rock-salt tin antimonide (Fm-3m), Ga_Sb, substitution level 1/16 | PET-OMat-S (machine-learned potential) | substitution energy: 0.49 eV
CsCdBr3 (P63/mmc) | revTPSS (remark: doubtful: it includes the strain energy of another functional's geometry) | formation energy: -1.38 eV per atom; vs observed: formation enthalpy -743 kJ/mol (powder, 298.1 K, solution calorimetry)
rhombohedral In2TeSe (R3m), two-dimensional (2D) nanosheet, 2 monolayers | PBE+D3(BJ) (remark: doubtful) | electron affinity: 4.72 eV
W3Ge2Si4 (Fmm2) | DFT (PBEsol) | density of states within about 0.2 eV of the Fermi level: 0.124 states/eV per atom
Sb4S3Te3 (C2/m), (010) surface, 4.1 Å film | DFT-LDA | mean distance to the nearest neighbour: 2.541 Å | distance between the film's outermost nuclei: 2.655 Å | shortest distance between two atoms: 2.416 Å
rhombohedral BiSbSe2Te (R-3m) | PBE+D3(BJ) | electron effective mass: 0.11 electron masses
tetragonal Ti2FeCo (P4/mmm) | AM05 | density of states within about 0.4 eV of the Fermi level: 0.811 states/eV per atom | spin polarisation near the Fermi level: 23.65 % | largest spin moment on one atom: 0.703 μB
trigonal Ga2NP (P3m1) | PBE+D3(BJ) | computed band gap: 0.00 eV
CdI2 (cadmium iodide), two-dimensional (2D) nanosheet | BLYP+D3(BJ) | electron affinity: 3.63 eV
tetragonal diiron boride (I4/mcm), Co_Fe, substitution level 1/16 | DFT (PBEsol) | substitution energy: 0.05 eV
orthorhombic Mo3ReS8 (Pmm2), Mo_i (q = 0), 24-atom supercell, elemental reference states | DFT-LDA (remark: doubtful: it includes the strain energy of another functional's geometry) | formation energy: 1.49 eV
hexagonal TaVNb4N6 (P-62m) | PET-MAD-S 1.6 (machine-learned potential) | volume: 10.6 Å³ per atom